orthorhombic NaAlF4 (sodium tetrafluoroaluminate) (Cmcm), ion: Na, by: vacancy by the learned potential PET-MAD (on structures that it relaxed and DFT didn't) => vacancy-mediated Na migration barrier (MLIP) 0.28 eV, activation energy for sodium migration in all three dimensions by the vacancy mechanism, from a machine-learned interatomic potential 3.32 eV
Zr site in silica chabazite with 0 Ge atoms by our DFT code (PBE-D4) => H2O binding energy 78.0 kJ mol⁻¹, CH3CN binding energy 103 kJ mol⁻¹, mass per unit volume 1.59 g/cm³, pore-limiting diameter (PLD) 3.5 angstrom
tetragonal intermetallic BaIrGa (P4/nmm) by r2SCAN+rVV10 => crystallographic density D_x 8.46 g/cm³, energy relative to competing phases 1 meV per atom, E_coh 4.82 eV per atom, DOS(E_F) 0.09 per eV per atom
tetragonal tantalum vanadium oxide (TaVO5) (P4/n), ion: Li, by: interstitial, directions: 3 by r2SCAN (on a learned potential's structures, which DFT didn't relax again where its forces were small, with any size correction from that potential's own relaxations) => 3D percolation barrier for interstitial Li migration 0.60 eV
hexagonal titanium technetium osmium nitride (TiTc4OsN2) (P-6m2) by DFT-r2SCAN => total magnetic moment per atom 0.00 μB/atom
orthorhombic intermetallic Ti3Pt5 (Ibam) by DFT-r2SCAN => volume per atom 15.4 Å3/atom; vs observed: volume 15.21 Å³/atom (diffraction)
F–Si–O–Si(O)–F surface dimer (strain ε = +1%) by Quantum ESPRESSO (PBE, equivalent core) => O 1s core-level shift -0.31 eV, Si 2p binding energy shift of the right atom 2.43 eV
Lu2YPt (Pnma) by DFT-r2SCAN => heat of formation -0.77 eV per atom
zinc-doped GaAs with a dopant concentration of 10^19.5 cm⁻³, annealed at 400 °C after growth at 500 °C, an anion share of 0.6 and a hydrogen partial pressure of 10^−1 bar by our DFT code (r2SCAN) => log₁₀(p/cm⁻³) 19.50, supersaturation Δμ -0.288 eV
PuNi2Si2 (I4/mmm) by DFT-r2SCAN => crystallographic density D_x 9.25 g/cm³, energy relative to competing phases -50 meV per atom, E_coh 5.12 eV per atom, DOS(E_F) 0.96 per eV per atom
Si: the Si(001) surface with 1 C, 1 Si, 1 Sn and 2 H added, structure 5c55b4 by our DFT code (PBEsol) => total energy change from the initial state -0.14 eV
rhombohedral lanthanum indium sulfide (LaInS2) (R-3m) by r2SCAN+rVV10 => total magnetic moment per atom 0.00 μB/atom